Q: What does r²SCAN give for cubic perovskite MgAgF$_{3}$ (Pm$\bar{3}$m)?
A: The calculated E$_{g}$ (direct) is 3.209 eV.

Q: What does PBE give for strontium niobium lead oxide (Sr$_{2}$NbPbO$_{6}$) (P4/mmm) (pressure: 12 GPa)?
A: The total DOS at the Fermi energy is 0.063 states/eV per atom.

Q: What does PBEsol give for anatase-type SnO$_{2}$ (under biaxial strain of -4.5% in the (100) plane, other dimensions fixed)?
A: The E$_{strain}$ is 72.83 meV/atom and the ⟨σ$_{∥}$⟩ (tension positive) is -20.43 GPa.

Task: estimate the r²SCAN result for calcium scandium tantalum oxide (Ca$_{2}$ScTaO$_{6}$) (Pmm2) (lattice fixed to that of Pb$_{2}$ScTaO$_{6}$).
Answer: calculated E$_{g}$ (direct) 3.543 eV

Task: estimate the PBEsol result for lanthanum scandium gallium nitride (LaSc$_{5}$GaN$_{7}$) (Cm).
Answer: cell volume per atom 12 Å³ per atom

Q: What does AM05 give for Ba3LaTa3O12 (R3m)?
A: The calculated E$_{g}$ (direct) is 3.214 eV.

Q: What does LDA give for B2 AlCo?
A: The D(E) averaged from about 0.2 eV below to about 0.2 eV above E$_{F}$ is 0.467 states/eV per atom and the ⟨v$_{F}$⟩ is 3.098 10⁵ m/s.

Task: estimate the PBEsol result for tantalum oxide (Ta$_{2}$O$_{5}$) (Cmmm) (+1.6% biaxial strain parallel to (001)).
Answer: calculated band-gap energy 2.1 eV
When unstrained Ta2O5 (orthorhombic) is measured, the band gap is 4.1 eV.

Task: estimate the MS2 result for 1T-TiSe2 (P-3m1) (at 1 GPa).
Answer: calculated band-gap energy 0.0 eV
Experiment gives TiSe2 (1T, normal (undistorted) phase, P-3m1) at ambient pressure a band gap of 0.08 eV (single crystal, ARPES).

Q: What does PBEsol give for Cd$_{2}$NF (R$\bar{3}$m)?
A: The D(E) averaged from about 0.2 eV below to about 0.2 eV above E$_{F}$ is 0.158 states/eV per atom and the ⟨v$_{F}$⟩ is 2.326 10⁵ m/s.

Task: estimate the PBE+D3(BJ) result for sodium lithium hydride (NaLiH$_{2}$) (P4/mmm).
Answer: calculated band-gap energy 3.7 eV

Q: What does PBE give for Cd$_{3}$B$_{2}$Ge$_{3}$C$_{2}$ (P$\bar{6}$m2) (remark: doubtful)?
A: The c-axis lattice parameter is 14.03 angstrom.

Q: What does rVV10 give for AlGa$_{2}$BN$_{4}$ (Pmm2) (remark: doubtful)?
A: The directional harmonic mean hole mass ⟨1/m$_{h}$*⟩⁻¹ is 1.612 m₀.

Q: What does PET-OMat-S (machine-learned potential) give for intermetallic AgCuAl$_{2}$ (Imm2) (remark: without LO-TO splitting)?
A: The highest Γ-point phonon frequency is 318 cm^-1.

Task: estimate the vdW-DF-C09 result for lithium iron nitride (LiFeN) (P6$_{3}$mc) (+1.5% axial strain along [0001] at fixed cross-section) (remark: doubtful: the gap is so narrow that the bands may be crossed or inverted).
Answer: calculated band-gap energy 0.1 eV

Task: estimate the LDA result for GaBP$_{2}$ (P$\bar{4}$m2).
Answer: cell volume per atom 15 Å³ per atom

Q: What does PBE+U give for Sr2Fe2GeO7 (P21)?
A: The maximum atom-resolved spin moment is 4.200 μB.

Q: What does MEAM (force field) give for Cr (Im-3m)?
A: The Hill-averaged shear modulus G$_{H}$ is 124.3 GPa, the modulus of elasticity (Hill average) is 306.6 GPa, the C11 is 344.1 GPa, the C12 is 115.1 GPa and the C44 is 131.3 GPa.
Measurements on it find a shear modulus of 115 GPa (293 K, isotropic aggregate), a Young's modulus of 289 GPa (293 K), a C11 of 350 GPa (single crystal, 293 K), a C12 of 67 GPa (bcc) and a C44 of 99 GPa (bcc, 298 K).

Q: What does SevenNet-0 (machine-learned potential) give for Ge3Si5 (Amm2) (+1% biaxial strain in the (100) plane)?
A: The E$_{strain}$ is 1.827 meV/atom and the ⟨σ$_{∥}$⟩ (tension positive) is 1.337 GPa.

Q: What does PBEsol give for body-centered cubic V (pressure: 3 GPa)?
A: The cell volume per atom is 13 Å³ per atom.
When V (Im-3m) at ambient pressure is measured, the volume is 13.86 Å³/atom (diffraction).

Q: What does r2SCAN+D3(BJ) give for tin zinc oxide (Sn$_{5}$ZnO$_{6}$) (Pmm2) (uniaxial strain ε = -1% along [010])?
A: The cell volume per atom is 17 Å³ per atom.

Q: What does rigid-ion Morse (force field) give for BaSrZr2O6 (P4/mmm) (+3% biaxial strain in the (001) plane)?
A: The E$_{strain}$ is 31.42 meV/atom and the ⟨σ$_{∥}$⟩ (tension positive) is 10.62 GPa.

Q: What does LDA give for Ga$_{3}$PAsSb (P3m1)?
A: The calculated band-gap energy is 0.0 eV.

Q: What does LDA give for gallium aluminum phosphide (Ga$_{3}$AlP$_{4}$) (Amm2) (pressure: 4.5 GPa) (remark: doubtful)?
A: The m$_{e}$* is 0.41 m₀.